Task: estimate the DFT (PBEsol) result for FeSe (P63/mmc) (at 3 GPa).
Answer: volume 14.2 Å³/atom
Experimentally, FeSe (P4/nmm) at ambient pressure has a volume of 19.65 Å³/atom (293 K, diffraction).

Q: What does DFT (PBE) give for LuMnRh2 (Fm-3m, no. 225)?
A: The volume is 16.4 Å³/atom.

Task: estimate the PBE+U result for Au7Gd2Mg9Sr2 (P-4m2, no. 115).
Answer: volume 23.7 Å³/atom

Q: What does DFT (PBEsol) give for O5PW (Pnma, no. 62)?
A: The volume is 14.2 Å³/atom.
When O5PW (Pna21) is measured, the volume is 13.67 Å³/atom (diffraction).